Simulation summary

Ca2PtPd [Fm-3m]
functional: LDA
lowest optical phonon frequency at Γ (imaginary shown as negative): 73.62 1/cm

ordered ZnS0.75Se0.25 [P3m1]
functional: PET-MAD-S 1.6 (machine-learned potential)
atomic volume: 20.4 A^3/atom

GdSnAl3 [I4mm]
functional: PBEsol
ρ_calc: 5.519 g/cc
⟨d_NN⟩: 2.733 Å
a-axis lattice constant: 4.201 Å
unit cell dimension c: 12.17 Å
avg. NN distance at the Sn site (5 neighbors): 2.790 Å

orthorhombic SrCuO2, +2.4% shear strain between [010] and [001]
functional: PBEsol
lowest optical phonon frequency at Γ (imaginary shown as negative): 83.04 1/cm

Al2AsSb [R3m]
functional: PBEsol
isotropic aggregate V_S: 2.882 km/s
Debye temperature (elastic): 322.5 K

scheelite-type scandium vanadate [I41/a]
functional: PET-OMAD-S (machine-learned potential)
bulk elastic modulus: 168 GPa
experiment: ScVO4 (zircon, I41/amd): bulk modulus = 178 GPa (300 K, high-pressure powder XRD)

TaTi4CN4 [P3m1]
functional: SevenNet-0 (machine-learned potential)
remark: without LO-TO splitting
highest phonon wavenumber at q = 0 (without LO–TO splitting): 593 1/cm

SnSeS4 [P2/m]
functional: optB88-vdW
computed energy gap: 0.78 eV

MgBe2S3 [Cc]
functional: TPSSh
computed energy gap: 3.91 eV

magnesium selenide (MgSe) [R3m], +3% uniaxial strain along [1-100], other dimensions held
functional: HSE06
computed smallest direct gap: 3.433 eV
experiment: unstrained MgSe (zincblende, F-43m): band gap = 4.0 eV

YNaSTe [Cmmm]
functional: r²SCAN
electron effective mass: 0.38 m0

ordered Ta0.25Nb0.75Ru [Imm2]
functional: r²SCAN
E_form: -0.29 eV per atom

cubic indium nitride, at 2.5 GPa
functional: PET-OMat-S (machine-learned potential)
atomic volume: 15.8 A^3/atom
experiment: InN (P63mc) at ambient pressure: volume = 15.39 Å³/atom (diffraction)

CdZn3S3Te [Cm], +3% uniaxial strain along [100], other dimensions held
functional: r²SCAN
energy relative to the unstrained structure: 6.454 meV per atom
σ (uniaxial, tension positive): 2.934 GPa

PtSi2 [Fm-3m]
functional: HISS
density of states within about 0.2 eV of the Fermi energy: 0.167 states/eV per atom
mean magnitude of the group velocity on the Fermi surface: 8.953 10⁵ m/s

InB4P3As2 [I-4m2]
functional: r2SCAN+SOC
E_form: -0.19 eV per atom